rhombohedral GdYO2 in R3m, #160 by r2SCAN+rVV10 -> net spin moment 1.97 μ_B/atom
orthorhombic WVO4 in Cmmm, #65 by r2SCAN meta-GGA -> net spin moment 0.36 μ_B/atom
lithium niobate-type TiFeO3, at a pressure of 5 GPa by r2SCAN meta-GGA -> net spin moment 0.80 μ_B/atom
cubic Sr2CoWS6 in Fm-3m, #225, at a pressure of 2 GPa by DFT-LDA -> net spin moment 0.11 μ_B/atom
monoclinic Ta4Co6RhCu in Cm, #8, at a pressure of 1.5 GPa by r2SCAN meta-GGA -> net spin moment 0.72 μ_B/atom
monoclinic MoCrSi2 in P2_1, #4, ε_biax = -0.8% in the (001) plane by DFT (PBEsol) (remark: doubtful) -> net spin moment 0.05 μ_B/atom
monoclinic VCuI2F in P2/m, #10 by HSEsol -> net spin moment 0.60 μ_B/atom
tetragonal Ca2FeNbO6 in P4/mmm, #123 by DFT (PBE) -> net spin moment 0.25 μ_B/atom
orthorhombic MnCoNi2 in Pmmm, #47 by r2SCAN meta-GGA (remark: not the ground state) -> net spin moment 1.69 μ_B/atom
rhombohedral Mn2HfTiO6 in R3, #146, ε_biax = -0.5% in the (0001) plane by DFT-LDA -> net spin moment 0.00 μ_B/atom
Cs2MnS2 in Ibam, +1.5% uniaxial strain along [001], other dimensions held by WC -> net spin moment 1.00 μ_B/atom
monoclinic MnPS3 in C2/m, #12 by DFT (PBE) (remark: not the ground state) -> net spin moment 0.99 μ_B/atom
trigonal V2S2SeTe in P3m1, #156 by rev-vdW-DF2 -> net spin moment 0.25 μ_B/atom
tetragonal Pb2FeNbO6 in P4/mmm, #123 by DFT (PBEsol) -> net spin moment 0.33 μ_B/atom
spinel FeCr2S4 in Fd-3m, at 10 GPa by DFT (PBEsol) -> net spin moment 0.30 μ_B/atom; vs expt.: FeCr2S4 (Fd-3m): net moment = 0.269 μB/atom (at 4.2 K, by magnetometry, on a single crystal)
FeBi6Ti4O18 in Fmm2 by r2SCAN meta-GGA -> net spin moment 0.14 μ_B/atom
rutile NiF2 in P4_2/mnm, #136, ε_biax = -2.4% in the (001) plane by PBE+U -> net spin moment 0.00 μ_B/atom
monoclinic Mo2F5 in C2/c, #15, at the lattice parameters of Cr2F5 by rSCAN -> net spin moment 0.72 μ_B/atom
tetragonal Fe6PtAu in P4/mmm, #123 by DFT (PBE) -> net spin moment 2.06 μ_B/atom
rhombohedral Fe7O8 in R-3m, #166, -1.5% [0001] uniaxial strain by DFT-LDA -> net spin moment 0.26 μ_B/atom
Cd2MnZnTe4 in Cm by r2SCAN0 -> net spin moment 0.62 μ_B/atom
MoCl3, ultrathin sheet, ε_biax = +1.2% in plane by HSE06@PBE -> net spin moment 0.25 μ_B/atom
tetragonal TiVO4 in I-4m2, #119, ε_biax = +1.2% in the (001) plane by DFT (PBE) -> net spin moment 0.16 μ_B/atom
cubic Sr2FeSeO6 in Fm-3m, #225 by DFT (PBEsol) -> net spin moment 0.41 μ_B/atom